Calculated properties

tetragonal Ga4Pb4GeS12 in P-421c, using the r²SCAN-relaxed structure / HSE06 hybrid DFT / calculated E_gap 3.1 eV; vs experiment: band gap 2.28 eV (optical absorption edge)
orthorhombic barium thorium selenide Ba3ThSe7 in Imm2, structure relaxed with r2SCAN+rVV10 / HSE06 with spin-orbit coupling / calculated E_gap 1.7 eV
orthorhombic strontium hafnium oxide SrHfO3 in Pnma / HSEsol / calculated E_gap 5.8 eV; vs experiment: SrHfO3 (Pnma): band gap 6.1 eV (film, spectroscopic ellipsometry)
triclinic Ba2B10O17 in P-1, using the r²SCAN-relaxed structure / DD-RSH-CAM with spin-orbit coupling / calculated E_gap 10.2 eV
Ba2GdInTe5 in Cmc21, on the r2SCAN+rVV10 structure / r2SCANh / calculated E_gap 1.5 eV
monoclinic VLaI5O16 in P21/c, using the r²SCAN-relaxed structure / LAK / calculated E_gap 1.8 eV
monoclinic SrLiBO3 in P21/c / HSE06+D3 / calculated E_gap 6.5 eV; vs experiment: SrLiBO3 (P21/c): optical gap 5.81 eV (powder, Gd-doped phosphor study, sol-gel, diffuse reflectance)
monoclinic WCaSr2O6, using the r²SCAN-relaxed structure / HSE06 hybrid DFT / calculated E_gap 4.7 eV; vs experiment: band gap 3.6 eV (powder, diffuse reflectance)